Computed values

Task: estimate the PBEsol result for In5Y3 [No. 65].
Answer: volume 24.7 A^3/atom

Q: What does r2SCAN+D3(BJ) give for monoclinic ferrocene (C10H10Fe) (at 1 GPa)?
A: The volume is 8.2 A^3/atom.

Q: What does PBEsol give for Tl2SiS3 [No. 12]?
A: The volume is 25.5 A^3/atom.

Q: What does PBEsol give for Zn3PrBi2 [P-3m1] (+1.2% biaxial strain in the (0001) plane)?
A: The volume is 22.8 A^3/atom.

Q: What does HSE06 give for ordered Si0.375Ge0.625 [No. 160] (+1.5% biaxial strain in the (0001) plane)?
A: The volume is 22.3 A^3/atom.

Q: What does HSE06 give for VZnGa [P63/mmc] (at 6 GPa) (remark: doubtful)?
A: The volume is 14.2 A^3/atom.

Task: estimate the BLYP result for TiCoPtAl [F-43m].
Answer: volume 14.7 A^3/atom

Q: What does SOGGA11 give for AlNiCoNb [No. 216] (-1.5% biaxial strain in the (001) plane)?
A: The volume is 13.6 A^3/atom.

Task: estimate the PBEsol result for Ga2Sc3Na3N6 [No. 174].
Answer: volume 13.2 A^3/atom

Task: estimate the r²SCAN result for InAgS2 [No. 156].
Answer: volume 24.8 A^3/atom
When InAgS2 (R-3m) is measured, the volume is 19.76 Å³/atom (diffraction).

Task: estimate the r²SCAN result for Pd10SeS7 [P1].
Answer: volume 17.1 A^3/atom

Q: What does SOGGA give for CaGeBr6 [Fm-3m]?
A: The volume is 37.6 A^3/atom.

Q: What does PBEsol give for Cu2InRh [No. 25]?
A: The volume is 14.2 A^3/atom.

Task: estimate the MACE-MPA-0 (machine-learned potential) result for AuSr2SbO6 [No. 12].
Answer: volume 14.8 A^3/atom

Task: estimate the HSE06 result for MgHgTe2 [Fdd2].
Answer: volume 34.5 A^3/atom

Q: What does PET-MAD-S 1.6 (machine-learned potential) give for AlRu5Mo4 [No. 123]?
A: The volume is 14.4 A^3/atom.

Q: What does r²SCAN give for stannite ZnCu2SiTe4?
A: The volume is 26.6 A^3/atom.

Task: estimate the TPSS result for MgGeN2 [Cm].
Answer: volume 11.9 A^3/atom

Q: What does revTPSS give for HfO2 [No. 62]?
A: The volume is 20.7 A^3/atom.
Measurements on HfO2 (P21/c) find a volume of 11.53 Å³/atom (diffraction).

Task: estimate the PBEsol result for Al5In2P6As [No. 160] (-0.75% biaxial strain in the (11-20) plane).
Answer: volume 21.9 A^3/atom

Task: estimate the TM result for LaAsSb [No. 129].
Answer: volume 26.4 A^3/atom

Q: What does N12 give for Na2GaH5 [P4/mmm]?
A: The volume is 12.0 A^3/atom.

Q: What does LDA give for Hg4MgSe2Te3 [No. 119]?
A: The volume is 30.4 A^3/atom.

Task: estimate the PBEsol result for Ag3SeO3F3 [No. 146].
Answer: volume 14.0 A^3/atom

Q: What does MACE-MPA-0 (machine-learned potential) give for Pb2Zn2SeTe3 [P-4m2] (at 6 GPa)?
A: The volume is 30.9 A^3/atom.

Task: estimate the r²SCAN result for MgK2Cl2I2 [No. 139] (at 1.5 GPa).
Answer: volume 30.0 A^3/atom

Task: estimate the rev-vdW-DF2 result for FeCl2F6 [R-3] (at 6 GPa).
Answer: volume 12.5 A^3/atom

Q: What does SevenNet-0 (machine-learned potential) give for Al5Cu2AgNi2 [No. 12]?
A: The volume is 14.4 A^3/atom.

Task: estimate the r2SCAN+D3(BJ)+SOC result for In3HgSr [No. 107].
Answer: volume 27.1 A^3/atom

Task: estimate the PET-MAD-S 1.6+D3(BJ) (machine-learned potential) result for YTaO4 [Cmc21] (+3% uniaxial strain along [001]).
Answer: volume 13.0 A^3/atom
In experiments on unstrained YTaO4 (P2/c), the volume is 12.22 Å³/atom (diffraction).

Q: What does MACE-MPA-0+D3(BJ) (machine-learned potential) give for C28H18N2O2 [P21/c] (at 4.5 GPa) (remark: doubtful: it relaxed to a cell whose proportions differ from the given one's by over 8%)?
A: The volume is 8.2 A^3/atom.
Experimentally, C28H18N2O2 (P21/c) at ambient pressure has a volume of 9.75 Å³/atom (296 K, diffraction).

Q: What does LDA give for zinc blende MgTe?
A: The volume is 32.5 A^3/atom.
Experiment gives MgTe (P63mc) a volume of 33.00 Å³/atom (diffraction).